Compound & Symmetry & System & Functional & Remark & Result & experimental value \\
\hline
hexagonal AgBaSi & P6$_{3}$/mmc & (11$\bar{2}$0)-oriented surface, 10.9 Å film & HISS & doubtful: it includes the strain energy of another functional's geometry & surface energy 0.8 J/m² & - \\
C14 V$_{2}$Ta & - & (10$\bar{1}$0)-oriented surface, 8.7 Å film & r2SCAN & - & mean distance to the nearest neighbour 2.570 Å; distance between the film's outermost nuclei 7.367 Å; shortest distance between two atoms 2.281 Å & - \\
orthorhombic CaBaCs$_{4}$Cl$_{4}$IBr$_{3}$ & Amm2 & - & PBE0 & doubtful: it includes the strain energy of another functional's geometry & energy of mixing from Cs4Ca2Cl4IBr3 and Cs4Ba2Cl4IBr3 in the Amm2 structure -2.930 meV/atom & - \\
rhombohedral Al$_{4}$NiRh$_{2}$Ir & R$\bar{3}$m & (10$\bar{1}$0)-oriented surface, 6.0 Å film & r2SCAN & - & surface energy 2.2 J/m² & - \\
orthorhombic In$_{4}$S$_{2}$SeTe$_{3}$ & Imm2 & - & r2SCAN & - & volume 27 Å³ per atom & - \\
Mo4S6TeSe & P1 & - & BEEF-vdW & doubtful: it includes the strain energy of another functional's geometry & energy of formation -0.8 eV per atom & - \\
cubic ZrMg$_{2}$O$_{4}$ & Fd$\bar{3}$m & neutral point defect Mg$_{Zr}$, 28-atom cell & LAK & - & calculated widest gap near the Fermi level 4.853 eV; calculated gap between filled and empty levels 0.151 eV & - \\
orthorhombic ZnHgSeTe & Pmn2$_{1}$ & (100)-oriented surface, 8.5 Å film & r2SCAN & - & ionization potential 5.5 eV & - \\
L12 FePd3 & Pm-3m & (311) surface, 4.6 Å film & MEAM (force field) & - & surface energy 2.0 J/m² & - \\
NiAl5 & P4/mmm & (110) surface, 5.9 Å film & HSE06 & doubtful: it includes the strain energy of another functional's geometry & surface energy 1.3 J/m² & - \\
orthorhombic Pt$_{2}$Mo & Cmcm & neutral point defect V$_{Pt}$, 36-atom cell, Pt-rich & r²SCAN+rVV10 & - & defect formation energy 2.4 eV & - \\
orthorhombic ordered Cd$_{0.5}$Zn$_{0.5}$S & Pmn2$_{1}$ & (110)-oriented surface, 13.7 Å film & HSE06 & - & ionization potential 6.6 eV & - \\
monoclinic NbGdO$_{4}$ & C2/c & point defect Ta$_{Nb}$, 1 in 4 & HSE06 & - & calculated widest gap near the Fermi level 5.110 eV; calculated gap between filled and empty levels 5.110 eV; net spin moment of the cell 28 μB; largest spin moment on one atom 6.939 μB & undoped NbGdO4 (monoclinic fergusonite, C2/c): band gap 4.93 eV (powder, UV-vis diffuse reflectance) \\
orthorhombic NbScB$_{3}$ & Cmcm & (001)-oriented surface, 10.9 Å film & r²SCAN+D3(BJ) & - & density of states within about 0.2 eV of the Fermi level 0.372 states/eV per atom & - \\
triclinic VTi$_{4}$ZrN$_{6}$ & P1 & neutral point defect Va$_{Ti}$ (site 4 of 4), 36-atom cell, from the pure elements & PBEsol & - & defect formation energy 2.9 eV & - \\
orthorhombic LaS$_{2}$ & Pnma & (100)-oriented surface, 4.0 Å film & r2SCAN & - & surface energy 0.5 J/m² & - \\